According to r2SCAN+rVV10, Al₅C₃N in P6₃mc has a bulk modulus K of 177 GPa.
At the the study of adsorption in HSE06 (starting from r2SCAN+rVV10's structures) level, a SbSeI(1 0 1) slab in Pnma shows a CO adsorption energy (HSE06) of -0.06 eV.
According to r²SCAN, the (210) surface of ScHf4TaGe4 in P4/m has a work function Φ of 3.84 eV.
At the HSE06 level, CuAu-I Ga₀.₅Al₀.₅As (elements: metals) shows a ΔE for the lowest-energy site swap of two unlike atoms of -0.01 eV.
At the r²SCAN level, In₃HgZr₂ in Cmmm shows a G of 49 GPa and a modulus of elasticity in tension of 125 GPa.
According to r²SCAN, CdIn5O8 in F-43m has an average volume per atom of 14.0 Å^3/atom.
According to r²SCAN, the (210) surface of Ta3P in P42/n has a work function Φ of 3.64 eV.
According to r²SCAN, Bi₂TeO₆ in Cmce has a mass density of 8.81 g/cm³, an energy relative to competing phases of 8 meV per atom and a cohesive energy of 3.91 eV/atom.
At the r²SCAN level, RuTm in Pm3̄m shows a mass density of 12.18 g/cm³ and an electronic DOS g(E_F) of 0.624 per eV per atom.
At the r²SCAN level, the Cᵢ defect in Co₇Fe₉ in Pm3̄m shows a binding energy of an extra carbon atom to the host lattice of -2.18 eV, a relaxation volume of one C interstitial of 7.7 Å^3 and a change in total magnetization of the cell upon insertion of one C atom of -1.47 μB.
According to HSE06, Ge4Se3S in Pmn21 has a calculated direct gap E_g^dir of 1.18 eV.
According to r2SCAN+rVV10, a ZnSe(1 1 0) slab has an electron affinity (semilocal DFT) of 4.06 eV and a semilocal ionisation potential IP = E_vac − E_V of 5.93 eV. When it is measured, the electron affinity is 4.12 eV ((110) face, photoemission ionisation energy minus band gap) and the ionisation energy is 6.82 eV ((110) face).
According to r2SCAN+rVV10, RhNaSe₂ in P3̄m1 has a G of 35 GPa and a modulus of elasticity in tension of 89 GPa.
At the r2SCAN+rVV10 level, InSr₃O in Pm3̄m shows an enthalpy of formation of -1.50 eV/atom.
At the r²SCAN level, Ag₃RbGe₂ in Pmmn shows an enthalpy of formation of 0.08 eV/atom.
According to r2SCAN+U+rVV10, V₄Zn₂O₉ in P1 has an enthalpy of formation of -2.26 eV/atom.